orthorhombic B2NP (space group Pmn21) by DFT (LDA) (remark: doubtful: it includes the strain energy of another functional's geometry) => energy of formation -0.52 eV/atom
orthorhombic La2PtGe3 (space group Imm2) by DFT (LDA) (remark: doubtful: it includes the strain energy of another functional's geometry) => energy of formation -0.94 eV/atom
monoclinic Ag2In2SSe3 (space group C2) by DFT-PBEsol => energy of formation -0.39 eV/atom
tetragonal PbSr3S4 (space group P4/mmm) by DFT-PBEsol => energy of formation -1.79 eV/atom
tetragonal TiMoRu3Co3 (space group P-4m2) by r²SCAN+rVV10 => energy of formation -0.03 eV/atom
monoclinic Cd2Si2PSb2As (space group C2) by DFT-PBEsol => energy of formation 0.00 eV/atom
orthorhombic YNiB2 (space group Amm2) by RPA@r²SCAN => energy of formation -0.36 eV/atom
tetragonal TiNi2B2 (space group I4/mmm) by rMS-RPBEl => energy of formation -0.61 eV/atom
hexagonal CsCdCl3 (space group P63/mmc) by r²SCAN+SOC => energy of formation -1.79 eV/atom; vs experimental value: CsCdCl3 (6-layer polytype, P63/mmc): formation enthalpy -873 kJ/mol (powder, 298.1 K, solution calorimetry)
monoclinic RbKP2F8 (space group C2) by AM05 (remark: doubtful: it includes the strain energy of another functional's geometry) => energy of formation -2.48 eV/atom
hexagonal Ba3NBi (space group P63/mmc) by optPBE-vdW => energy of formation -0.96 eV/atom
stannite Cu2CdGeSe4 (space group I-42m) by DFT (r2SCAN) => energy of formation -0.42 eV/atom
tetragonal HfPd2Cu (space group I4/mmm) by hybrid DFT (HSE06) => energy of formation -0.76 eV/atom
vacancy-ordered double perovskite Rb2SnBr6 (space group Fm-3m) by hybrid DFT (HSE06) => energy of formation -1.37 eV/atom
hexagonal ZrPtIn (space group P63/mmc) by r²SCAN+rVV10 => energy of formation -0.87 eV/atom
fergusonite YNbO4 (space group C2/c) by hybrid DFT (HSE06) (remark: doubtful: it includes the strain energy of another functional's geometry) => energy of formation -3.37 eV/atom
monoclinic CsRbAu2Br2F4 (space group Cm) by WC (remark: doubtful: it relaxed to a cell whose proportions differ from the given one's by over 8%) => energy of formation -1.56 eV/atom
orthorhombic Ga2AlBP4 (space group Amm2) by MS1 => energy of formation -0.36 eV/atom
tetragonal TaNb3CN3 (space group P4mm) by hybrid DFT (HSE06) => energy of formation -0.95 eV/atom
H-phase Ti2AlN by DFT (LDA) => energy of formation -1.42 eV/atom
ReSSe (space group C2/m) by rVV10 => energy of formation -0.13 eV/atom
rhombohedral Cd3Be2SSe4 (space group R3m) by vdW-DF3-opt1 => energy of formation -0.60 eV/atom
tetragonal Li2PbGeS4 (space group I-42m) by PET-MAD-S 1.6 (machine-learned potential) => energy of formation -0.98 eV/atom
Al3BP3As (space group Pmm2) by optB86b-vdW => energy of formation -0.40 eV/atom